crystal, symmetry, system, lab value, functional, remark, result
trigonal BaCd2CSe, "P3m1, No. 156", -1% isotropic strain within the (0001) plane, -, GGA-PBE, -, lattice parameter a 4.233 Å; c-axis lattice parameter 7.755 Å; density 6.252 g/cm3; mean NN distance 2.593 Å; shortest bond length from Se to its first coordination sphere 2.822 Å; longest center-to-vertex distance in the Se coordination polyhedron 2.822 Å
rhombohedral MnCo3PbSi3, "R3, No. 146", -, -, GGA-PBEsol, -, lattice parameter a 6.438 Å; c-axis lattice parameter 8.418 Å; density 8.626 g/cm3; mean NN distance 2.320 Å
trigonal GeSi2C3, "P3m1, No. 156", -, -, GGA-PBEsol, -, lattice parameter a 3.139 Å; c-axis lattice parameter 7.692 Å; density 4.170 g/cm3; mean NN distance 1.899 Å
anti-ThCr2Si2-type La2BiO2, -, -, a = 4.084 Å (powder), GGA-PBEsol, -, lattice parameter a 4.030 Å; c-axis lattice parameter 14.06 Å; density 7.546 g/cm3; mean NN distance 2.613 Å
hexagonal SrIn2P2, "P6_3/mmc, No. 194", -, "a = 4.095, c = 17.812 Å (hexagonal layered, single crystal, quoted from earlier crystal growth work)", GGA-PBEsol, -, lattice parameter a 4.093 Å; c-axis lattice parameter 17.74 Å; density 4.893 g/cm3; mean NN distance 2.705 Å; shortest bond length from Sr to its first coordination sphere 3.044 Å; longest center-to-vertex distance in the Sr coordination polyhedron 3.044 Å
ScIn2GaN4, Cmmm, +0.75% uniaxial strain along [001], -, GGA-PBE, -, lattice parameter a 6.432 Å; cell length b 12.88 Å; c-axis lattice parameter 4.630 Å; density 6.935 g/cm3; mean NN distance 2.227 Å; shortest bond length from N to its first coordination sphere 2.144 Å
monoclinic SnAl5, "C2/m, No. 12", -, -, GGA-PBEsol, "doubtful: the k-mesh, or the interpolation on it, may be too coarse", lattice parameter a 12.39 Å
hexagonal In2SeS, "P-6m2, No. 187", "ordered, space group P-6m2, 33% unlike pairs", -, PBE+D3(BJ), -, lattice parameter a 3.957 Å; c-axis lattice parameter 16.48 Å; density 5.064 g/cm3; mean NN distance 2.597 Å
trigonal PbMgSeTe, "P3m1, No. 156", -, -, r²SCAN, -, lattice parameter a 4.665 Å; c-axis lattice parameter 7.795 Å; density 4.952 g/cm3; mean NN distance 2.723 Å
trigonal PbSi3C4, "P3m1, No. 156", uniaxial [11-20] strain of -0.75%, -, GGA-PBE, -, lattice parameter a 3.243 Å; c-axis lattice parameter 10.82 Å; density 5.747 g/cm3; mean NN distance 1.922 Å; shortest bond length from Pb to its first coordination sphere 2.147 Å; longest center-to-vertex distance in the Pb coordination polyhedron 2.319 Å
In2GaPAs2, Cm, -, -, GGA-PBEsol, -, lattice parameter a 13.74 Å; cell length b 4.151 Å; c-axis lattice parameter 5.879 Å; density 5.256 g/cm3; mean NN distance 2.457 Å; conventional unit-cell parameter β 115.2 deg
cubic La2FeTiS6, "Fm-3m, No. 225", pressure: 6 GPa, -, GGA-PBEsol, -, lattice parameter a 8.929 Å; density 5.354 g/cm3; mean NN distance 2.377 Å; shortest bond length from La to its first coordination sphere 3.158 Å; longest center-to-vertex distance in the La coordination polyhedron 3.158 Å; ΔV/V -4.933 %